DFT results

compound, space group, case, theory, V/N [Å³/atom], measured
Na₂SnIrO₆ (sodium tin iridium oxide), #14, -, DFT (r2SCAN), 11.3, -
FeCo₂Zn intermetallic, #225, -, DFT (PBEsol), 11.0, -
Fe₁₂MgLi₁₁Se₁₂S₁₂, #1, -, r2SCAN+rVV10, 21.3, -
Mg2Ta2O5, P-1, -, DFT (r2SCAN), 11.2, -
VO₂ (vanadium oxide), #29, -, hybrid DFT (HSE06), 9.7, VO2 (P21/c): volume 9.84 Å³/atom (diffraction)
Ba₃LaCuAs₄ (barium lanthanum copper arsenide), #59, nonmagnetic calculation, DFT (r2SCAN), 31.4, -
CoGa2S4, P-3m1, -, r2SCAN+rVV10, 19.7, -
AlIn₃Fe₂CoO₁₀, #10, -, r2SCAN+U, 11.6, -
Co₂TaO₅ (cobalt tantalum oxide), #2, -, hybrid DFT (HSE06), 10.3, -
Bi₂MoO₅ (bismuth molybdenum oxide), #1, -, r2SCAN+rVV10, 15.1, -
Cu4PSe8, P2/c, no spin, r2SCAN+rVV10, 22.2, -
Li₁₃Ti₁₅C₁₃₅ (lithium titanium carbide), #65, -, DFT (r2SCAN), 9.3, -
Sr3Y2Sb4, R3, -, DFT (r2SCAN), 33.4, -
SnSc₂SiSe₆, #2, -, r2SCAN+rVV10, 26.4, -
ScTi₂Mn intermetallic, #71, -, DFT (r2SCAN), 18.3, -
LaCu₂Au₄ intermetallic, #63, -, DFT (r2SCAN), 18.4, -
Ba₅Mo₃Tc₂O₁₅ (barium molybdenum technetium oxide), #166, -, DFT (r2SCAN), 13.2, -
BaCu2Te2, I4/mmm, -, r2SCAN+rVV10, 25.5, -
CuZr₂N₃ (copper zirconium nitride), #193, -, DFT (r2SCAN), 12.5, -
SrCuZnF₇ (strontium copper zinc fluoride), #74, -, DFT (r2SCAN), 13.7, -
Fe₃Al₄Si (iron aluminum silicide), #15, nonmagnetic calculation, DFT (r2SCAN), 12.3, -
Co₂NiB₂ (cobalt nickel boride), #65, -, DFT (r2SCAN), 8.4, -
Al3Sn2F17, C2, -, DFT (r2SCAN), 13.2, -
SrCaNd₂Co₄ intermetallic, #156, -, DFT (r2SCAN), 25.9, -